Simulation summary

Q: What does PBE give for Cl1 Cs6 I1 S2 in P-6m2?
A: The mean atomic volume is 54 A^3/atom.

Task: estimate the PBEsol+D3(BJ) result for Ca1 Cd2 Cl8 Mg1 in P2/m ([010]–[100] shear strain: +1.12%) (remark: doubtful).
Answer: hole eff. mass (directional harmonic avg.) 1.557 m₀

Q: What does r2SCAN give for Ti2V2Si3Ge in Pm (+2% uniaxial strain along [010])?
A: The mean atomic volume is 14 A^3/atom.

Task: estimate the PBE result for Ge1 Hf1 O3 in Amm2.
Answer: wavenumber of the lowest-lying optical phonon at the Brillouin zone centre (negative if imaginary) -215.0 1/cm

Task: estimate the PBE result for TiNb2N3 in C2/m (C2/m order).
Answer: mean atomic volume 10 A^3/atom

Task: estimate the PBE result for Al1 Hf1 Zr2 in Fm-3m.
Answer: density 7.716 g/cc, average nearest-neighbor distance 3.004 Å, a-axis lattice constant 6.938 Å and mean distance between the aluminum site and the 8 closest atoms 3.004 Å

Task: estimate the PET-OMat-S (machine-learned potential) result for Cr2 Hf2 N5 Zr1 in I4/mmm.
Answer: mean atomic volume 11 A^3/atom

In experiments on Si (Cmcm) at ambient pressure, the smallest direct gap is 1.39 eV (powder, optical absorption edge).
Q: What does GLLB-SC give for open-framework silicon (Si24) in Cmcm (pressurized to 2 GPa)?
A: The calculated smallest valence-to-conduction band gap at the same k-point is 0.984 eV.

Task: estimate the PBEsol result for Ag3 Hf1 in P6_3/mmc.
Answer: wavenumber of the lowest-lying optical phonon at the Brillouin zone centre (negative if imaginary) 17.90 1/cm

Q: What does PBEsol give for InGaAl2S5O in P1?
A: The a-axis lattice constant is 7.305 Å, the lattice parameter b is 7.757 Å, the cell parameter along the c axis is 7.860 Å, the density is 3.674 g/cc, the average nearest-neighbor distance is 2.154 Å and the minimum first-shell coordination distance d_min of In is 2.088 Å.

Q: What does PBEsol give for a sheet of Pb2SSe?
A: The ionization energy is 4.3 eV.

Experimentally, BN (P63/mmc) has a band gap of 5.9 eV (h-BN, approximate).
Q: What does PBE0 give for h-BN in P63/mmc?
A: The calculated energy band gap is 5.6 eV.

In the lab, Pd3P (Pnma) shows a = 5.971, b = 7.445, c = 5.166 Å (diffraction, on the paper's own axes). In the lab, unstrained Pd3P (Pnma) shows a density of 10.275 g/cm³ (x-ray).
Task: estimate the r2SCAN result for cementite-type Pd3P ([010] axis strained uniaxially by -0.8%).
Answer: a-axis lattice constant 6.044 Å, lattice parameter b 7.423 Å, cell parameter along the c axis 5.230 Å, density 9.915 g/cc, average nearest-neighbor distance 2.325 Å and minimum first-shell coordination distance d_min of Pd 2.313 Å

Task: estimate the MACE-MPA-0+D3(BJ) (machine-learned potential) result for Mg1 O2 Zn1 in Pm (-0.75% isotropic strain within the (001) plane).
Answer: mean atomic volume 12 A^3/atom

Task: estimate the PBEsol+D3(BJ) result for Cd3 Hg1 S2 Se2 in Pmm2.
Answer: me* 0.05 m₀

Q: What does r2SCAN give for Cu2 Ti1 W1 in P4mm?
A: The density of electronic states g(E) within roughly 0.2 eV on either side of the Fermi level is 1.076 states/eV per atom and the average vF is 2.297 10⁵ m/s.

Task: estimate the PBEsol result for Fe5Co3 in Im-3m (+1.5% biaxial strain in the (111) plane).
Answer: density of electronic states g(E) within roughly 0.2 eV on either side of the Fermi level 0.470 states/eV per atom, spin polarisation in the vicinity of the Fermi level -31.67 %, maximum local spin moment 2.675 μB, strain energy 6.560 meV/atom and average in-plane stress (tensile positive) 6.626 GPa

Task: estimate the PBE result for TiWRu2 in P4/mmm (-1.5% biaxial strain in the (001) plane).
Answer: mean atomic volume 15 A^3/atom

Task: estimate the PET-OMat-S+D3(BJ) (machine-learned potential) result for Cu2 Hg1 Si1 Te4 in Aem2.
Answer: polycrystalline shear wave velocity 1.701 km/s and Debye temperature (elastic) 188.5 K

Task: estimate the PBEsol result for Bi1 Li2 Nb1 Se6 in R-3.
Answer: E_f -0.5 eV per atom

Q: What does MACE-MPA-0 (machine-learned potential) give for Co1 Ni1 P2 Si2 in R3m (remark: without LO-TO splitting)?
A: The highest phonon wavenumber at q = 0 (without LO–TO splitting) is 306 1/cm.

Experiment gives Na1 Sb1 (monoclinic, P21/c) a formation enthalpy of -0.343 eV/atom (298 K).
Q: What does PBEsol+D3(BJ) give for Na1 Sb1 in P6_3/mmc (B4-type starting model) (remark: doubtful: it includes the strain energy of another functional's geometry)?
A: The E_f is 0.5 eV per atom.

Task: estimate the GW (G₀W₀@PBE) result for K1 Na1 Nb1 O6 Sb1 in F-43m.
Answer: calculated energy band gap 3.8 eV

Task: estimate the PBE+D4 result for As1 B4 N3 in Pmm2 (at the lattice parameters of B4N3P).
Answer: density of electronic states g(E) within roughly 0.2 eV on either side of the Fermi level 0.052 states/eV per atom